DFT-PBEsol gives RuAsP in Pmn21 (+3% biaxial strain in the (001) plane) an energy relative to the unstrained cell of 33.75 meV/atom and a mean in-plane stress, positive in tension of 11.10 GPa.
DFT-PBEsol predicts that Ca₂BaSb₂ in P3̄m1 has a calculated band gap of 1.09 eV.
DFT (LDA) predicts that ScInSb2Se2Te4 in Pm (remark: doubtful: it includes the strain energy of another functional's geometry) has a formation energy of -0.49 eV per atom.
PET-OMat-S (machine-learned potential) predicts that Si₅C₃Ge₂ in I4̄m2 has a lowest optical phonon at the zone centre (negative if imaginary) of 62.62 cm⁻¹.
DFT-PBEsol gives VNbN in P4/nmm a lowest optical phonon at the zone centre (negative if imaginary) of 145.0 cm⁻¹, a resistivity from phonons at 300 K (in the basal plane) of 14.55 μΩ cm, a resistivity from phonons at 300 K (along c) of 33.16 μΩ cm, an electron-phonon coupling constant λ of 0.517 and an electrons' mean free path at 300 K of 5.803 nm.
r2SCAN+D3(BJ)-ATM gives InCd₂CuSe₄ in Cm a volume of 26.3 Å³ per atom.
WC gives Bi₃GaHf₂ in P4̄m2 a volume of 23.9 Å³ per atom.
mBEEF predicts that K2TeO4 in I4/mmm has a mean electron effective mass of 0.68 electron masses.
PET-OMAD-S (machine-learned potential) predicts that ordered Hf₀.₅Zr₀.₅Ag₅ in I4/mmm has a bulk modulus of 108 GPa.
Measurements on unstrained InPd2Gd (Fm-3m) find a volume of 19.27 Å³/atom (diffraction). DFT-HSE06 predicts that L21 InPd₂Gd (+2% biaxial strain in the (001) plane) has a volume of 20.2 Å³ per atom.
PET-OMat-S (machine-learned potential) predicts that TiTa2Sb in Ama2 has a lowest optical phonon at the zone centre (negative if imaginary) of 81.61 cm⁻¹.
DFT-PBEsol gives SnZn₃S₂Se₂ in Cmmm a density of states within about 0.2 eV of the Fermi level of 0.165 states/eV per atom, a shear modulus (Hill average) of 35.95 GPa, a Young's modulus (Hill average) of 93.62 GPa, a Poisson's ratio (Hill average) of 0.302, a longitudinal speed of sound in a polycrystal of 4.636 km/s and a transverse speed of sound in a polycrystal of 2.470 km/s.